formula  space group  theory  V$_{RPA}$ [A^3/atom]  lab value
Al3O4(OH)  C2  the RPA on the volume (on r2SCAN's orbitals)  7.94  -
Mg2RhH4  Immm  the RPA on the volume (on r2SCAN's orbitals)  10.56  -
Ta3Nb2Ir15  R-3m  the RPA on the volume (on r2SCAN's orbitals)  14.80  -
Tc2Be17  R-3m  the RPA on the volume (on r2SCAN's orbitals)  8.34  -
ZnSb$_2$O$_6$  P4$_2$/mnm  the RPA on the volume (on r2SCAN's orbitals)  11.29  volume 11.19 Å³/atom (diffraction)
Cu$_4$Li$_{22}$O$_{13}$  I4/m  the RPA on the volume (on r2SCAN's orbitals)  9.01  -
InAg$_2$I$_5$  C2  the RPA on the volume (on r2SCAN's orbitals)  38.05  -
TcLiO$_4$  P2$_1$/c  the RPA on the volume (on r2SCAN's orbitals)  13.76  -
MgSO$_3$·5H$_2$O  P1  the RPA on the volume (on r2SCAN's orbitals)  8.38  -
SnCs$_2$I$_4$Cl$_2$  C2/m  the RPA on the volume (on r2SCAN's orbitals)  39.69  -
AlCo$_2$CaSi$_2$  Cmmm  the RPA on the volume (on r2SCAN's orbitals)  15.03  -
Pd3AgH4  Fm-3m  the RPA on the volume (on r2SCAN's orbitals)  9.64  -